DFT results

With HSE06, we obtain for CuAu-ordered GaAlN2 (P-4m2) (+3.38% shear strain between [100] and [001]) a theoretical energy band gap of 4.1 eV.

Calculations on ordered CdS0.5Se0.25Te0.25 (I-42m) with TPSSh yield a theoretical energy band gap of 1.4 eV.

Calculations on lanthanum scandate (R-3) with HSE06 yield a theoretical energy band gap of 5.5 eV. In the lab, LaScO3 (Pnma) shows a band gap of 6.0 eV (onset of optical conductivity).

Calculations on InSb2S (P-1) with HSE06 yield a theoretical energy band gap of 0.0 eV.

With OFR2, we obtain for Y2Pt3Cu (R-3m) (on the lattice of Y2Ru3Cu) a theoretical energy band gap of 0.0 eV.

With PBEsol, we obtain for Ag2 I4 Sr1 (C2/m) a theoretical energy band gap of 2.3 eV.

With LDA, we obtain for Y2InP (R-3m) a theoretical energy band gap of 0.0 eV.

With HSE06, we obtain for dititanium nitride (Cmcm) a theoretical energy band gap of 0.0 eV.

With SOGGA, we obtain for Al2 Cu1 La1 Zn1 (I-4m2) (on the lattice of LaAuZnAl2) a theoretical energy band gap of 0.0 eV.

Calculations on Nb1 Pd2 Pt1 (I4/mmm) with PBEsol+DMFT yield a theoretical energy band gap of 0.0 eV.

Calculations on silver tantalate (C2/m) (+1.6% biaxial strain in the (010) plane, other dimensions held) with TASK yield a theoretical energy band gap of 2.7 eV.

With HISS, we obtain for V7 W1 (I4/mmm) a theoretical energy band gap of 0.0 eV.